First-principles data

Ca4BiSe2I [I4/mmm]; r²SCAN; mean electronic relative permittivity: 6.332; long-wavelength refractive index (mean over directions): 2.516
Ga5AlAs4Bi2 [P3m1]; CAM-B3LYP+SOC (remark: doubtful: the cell isn't fully relaxed); calculated band gap: 1.1 eV
B4Al3NP6 [No. 160]; GGA-PBEsol (remark: without LO-TO splitting); top optical phonon: 868 cm-1
NiAuBi3 [No. 11], [010], [001] shear strain component = +4.5%; mBEEF; density of states within about 0.2 eV of the Fermi level: 0.433 states/eV per atom
Au2ZnSnTe4 [No. 121]; BEEF-vdW; density of states within about 0.2 eV of the Fermi level: 0.226 states/eV per atom
Ti2CoAl3 [No. 166], pressurized to 2 GPa; HSE06; lowest optical phonon at the zone centre (negative if imaginary): 116.8 cm⁻¹
SnHg2TeSSe [No. 4]; HSE06; calculated band gap: 1.5 eV
SrNbNO2 [P4mm], +3% shear strain between [100] and [001]; HSE06; calculated smallest direct gap: 3.359 eV; vs experiment: unstrained SrNbNO2 (perovskite, I4/mcm): band gap = 1.8 eV (powder, UV-vis diffuse reflectance spectroscopy)
Zr2Ir3Cd2 [No. 166], under uniaxial strain of +2.4% in the [1-100] direction; GGA-PBEsol (remark: without LO-TO splitting); top optical phonon: 201 cm-1
Bi2STeF2 [No. 156]; optPBE-vdW; volume: 25 Å³/atom
AgCuAl2O4 [No. 187], (0001) plane strained biaxially by -1.2%; r2SCAN+rVV10; energy relative to the unstrained cell: 3.753 meV/atom; mean in-plane stress, positive in tension: -4.962 GPa
Zn2HgO3 [No. 166]; r²SCAN; lowest optical phonon at the zone centre (negative if imaginary): 76.76 cm⁻¹